[PBE] InAuO (Cmme, orthorhombic): unit cell dimension a = 6.403 Å, unit-cell parameter b = 8.471 Å, lattice parameter c = 4.774 Å, volumetric mass density = 8.408 g/cm3, average nearest-neighbor distance = 2.157 Å
[LDA] Pt4AgCuIn2 (P4/mmm, tetragonal), uniaxially strained by -1.5% along [110]: unit cell dimension a = 4.002 Å, lattice parameter c = 7.672 Å, volumetric mass density = 15.97 g/cm3, average nearest-neighbor distance = 2.745 Å, shortest center-to-vertex distance in the Pt coordination polyhedron = 2.724 Å, longest center-to-vertex distance in the Pt coordination polyhedron = 2.852 Å
[PBEsol] Li2AuSn (F-43m): unit cell dimension a = 6.437 Å, volumetric mass density = 8.209 g/cm3, average nearest-neighbor distance = 2.787 Å [expt.: a = 6.438 Å (diffraction)]
[PBEsol] AlBN2 (P-4m2, tetragonal), biaxially strained by +2% in the (110) plane: unit cell dimension a = 2.797 Å, lattice parameter c = 4.208 Å, volumetric mass density = 3.322 g/cm3, average nearest-neighbor distance = 1.704 Å, shortest center-to-vertex distance in the B coordination polyhedron = 1.653 Å, longest center-to-vertex distance in the B coordination polyhedron = 1.653 Å
[PBE+D3(BJ)] 1T-HfSe2 (P-3m1), +1.5% biaxial strain in the (0001) plane: unit cell dimension a = 3.771 Å, lattice parameter c = 6.030 Å, volumetric mass density = 7.521 g/cm3, average nearest-neighbor distance = 2.681 Å, shortest center-to-vertex distance in the Se coordination polyhedron = 2.681 Å, longest center-to-vertex distance in the Se coordination polyhedron = 2.681 Å [expt.: unstrained HfSe2 (C6, P-3m1): a = 3.733, c = 6.146 Å; unstrained HfSe2 (P-3m1): density 7.46 g/cm³]
[PBEsol] InNbS4 (R-3m, rhombohedral): unit cell dimension a = 4.310 Å, lattice parameter c = 22.14 Å, volumetric mass density = 4.700 g/cm3, average nearest-neighbor distance = 2.548 Å, shortest center-to-vertex distance in the In coordination polyhedron = 2.759 Å, longest center-to-vertex distance in the In coordination polyhedron = 2.759 Å
[PBEsol] In4NPAs2 (Cm), +1.6% biaxial strain in the (001) plane: unit cell dimension a = 15.24 Å, unit-cell parameter b = 4.134 Å, lattice parameter c = 6.982 Å, volumetric mass density = 5.614 g/cm3, average nearest-neighbor distance = 2.393 Å, shortest center-to-vertex distance in the As coordination polyhedron = 2.568 Å
[PBE+D3(BJ)] ordered MoS1.5Se0.25Te0.25 (Pm, monoclinic), P = 2 GPa: unit cell dimension a = 5.509 Å, unit-cell parameter b = 3.185 Å, lattice parameter c = 12.13 Å, volumetric mass density = 6.105 g/cm3, average nearest-neighbor distance = 2.430 Å, shortest center-to-vertex distance in the Mo coordination polyhedron = 2.385 Å